DFT results

We ran r2SCAN on Sr8ZnIn2 (space group #12) and found that its logarithmic derivative of the magnetic moment with respect to volume is 0.68 and its inverse volume compressibility is 18.1 GPa. We ran r2SCAN on schreibersite (Fe3P) and found that its logarithmic derivative of the magnetic moment with respect to volume is 0.83 and its inverse volume compressibility is 176 GPa. In experiments on Fe3P (I-4), the bulk modulus is 162.4 GPa (tetragonal schreibersite-type, 300 K, single-crystal and powder XRD in diamond anvil cell). We ran r2SCAN on Zr3Fe4Si4 (space group #71) and found that its logarithmic derivative of the magnetic moment with respect to volume is 1.52 and its inverse volume compressibility is 151 GPa. We ran r2SCAN on CrMn2Ru (space group #225) and found that its logarithmic derivative of the magnetic moment with respect to volume is 0.74 and its inverse volume compressibility is 143 GPa.